* HfZrTi2N4 in P-1, V substituting for Ti, 1 in 8: r2SCAN lattice constant a 3.123 Å, lattice constant b 5.350 Å, lattice constant c 5.418 Å, mean distance from the doped site to its 6 nearest neighbours 2.182 Å, change in volume per atom -0.433 %
* 2H-molybdenum(IV) telluride in P6_3/mmc, 2D sheet, layer count 2: LDA (remark: doubtful) hole mass (harmonic mean over directions) 3.398 m_e
* ordered Al0.75Ga0.25N in Pm-3m: LDA+SOC calculated band gap 1.7 eV [measured: Al0.75Ga0.25N (alloy, wurtzite, P63mc): band gap 5.25 eV (film, 300 K, deep-UV photoluminescence)]
* TaWMo2S8 in Cm, 2D sheet, layer count 2: r²SCAN+D3(BJ) density of states within about 0.2 eV of the Fermi level 0.257 states/eV per atom
* YCd4SbS3O in Pmmm: PBEsol (remark: doubtful: it includes the strain energy of another functional's geometry) energy of mixing from YCd4SbO4 and YCd4SbS4 in the P4/mmm structure 48.08 meV/atom
* BaH2 in Pnma: PBEsol volume 17 Å³ per atom [measured: volume 18.54 Å³/atom (diffraction)]
* NbWSe4 in Pmmn, sheet, 1 layer: LDA work function 5.6 eV
* beta-tin(IV) nitride(0001) surface in P6_3/m, thickness t = 3.5 Å: LDA electron affinity 5.3 eV
* TiSiC2(11-20) surface in P3m1, thickness t = 4.9 Å: PBEsol mean distance to the nearest neighbour 1.867 Å, distance between the film's outermost nuclei 3.474 Å, shortest distance between two atoms 1.795 Å
* In8N7As in Cm: PBE lattice constant a 24.84 Å, lattice constant b 3.626 Å, lattice constant c 6.400 Å, β of the conventional cell 104.8 °
* Ca2TiSnO6 in R3: LDA (remark: doubtful: it includes the strain energy of another functional's geometry) energy of mixing from CaTiO3 and CaSnO3 in the R-3 structure 27.11 meV/atom
* CuGaSSe in P3m1: PBEsol volume 20 Å³ per atom
* Sc4Ir7Si6 in Im-3m, neutral nitrogen in an interstitial position (N(i)), 34-atom host supercell, chemical potentials taken from the elemental phases: r2SCAN defect formation energy 0.8 eV
* Ga2NAs in P-4m2, neutral gallium on the arsenic site (Ga(As)), calculated in a cell of 32 atoms: PBEsol mean outward shift of the defect site's first shell of neighbours 0.075 Å, largest shift of a host atom 0.308 Å
* SnPtSe4, neutral selenium vacancy (V(Se)) (next to 1 Pt and 2 Sn) in a sheet, in-plane strain εxx = εyy = -2%, 36 atoms per cell, elemental reference states: PBEsol defect formation energy 1.5 eV
* zinc orthosilicate in Pbam: rigid-ion Morse (force field) volume 9 Å³ per atom [measured: Zn2SiO4 (R-3): volume 12.42 Å³/atom (diffraction)]